Calculated properties

At the r2SCAN level, MgCu2In (P63/mmc) shows a unit cell dimension a of 4.385 angstrom, a cell length c of 7.907 angstrom, a mass density of 6.714 g cm⁻³, a mean distance to the closest neighbouring atom of 2.585 angstrom and a min. internuclear distance of 2.503 angstrom.
At the r2SCAN level, NbV2C (Cmcm) shows a unit cell dimension a of 3.087 angstrom, a cell length b of 8.872 angstrom and a cell length c of 6.917 angstrom.
According to r2SCAN, Ga7Al3 (P-1) has a unit cell dimension a of 3.946 angstrom, a cell length b of 5.860 angstrom and a cell length c of 7.875 angstrom.
According to r2SCAN, WMo5C3 (Cm) has a unit cell dimension a of 15.86 angstrom, a cell length b of 3.054 angstrom and a cell length c of 4.641 angstrom.
According to HSE06, BaAl2Te4 (P4/nbm) has a unit cell dimension a of 8.627 angstrom, a cell length c of 6.723 angstrom, a mass density of 4.657 g cm⁻³, a mean distance to the closest neighbouring atom of 2.773 angstrom and a min. internuclear distance of 2.630 angstrom. Experiment gives it a = 8.516, c = 6.713 Å (diffraction).
According to r2SCAN, Au5Cu (Cmmm) has a unit cell dimension a of 4.001 angstrom, a cell length b of 12.10 angstrom, a cell length c of 4.118 angstrom, a mass density of 17.46 g cm⁻³, a mean distance to the closest neighbouring atom of 2.799 angstrom and a min. internuclear distance of 2.784 angstrom.
At the r2SCAN level, Zr10Mo10BC14 (P1) shows a unit cell dimension a of 7.316 angstrom, a cell length b of 8.093 angstrom and a cell length c of 8.450 angstrom.
According to r2SCAN, In-site Hg in barium indate (P4/mmm) (1 in every 8 substituted) has a unit cell dimension a of 4.214 angstrom, a cell length c of 8.382 angstrom, a mean distance between the dopant and its 5 nearest neighbours of 2.177 angstrom and a relative change in mean atomic volume of 0.488 %.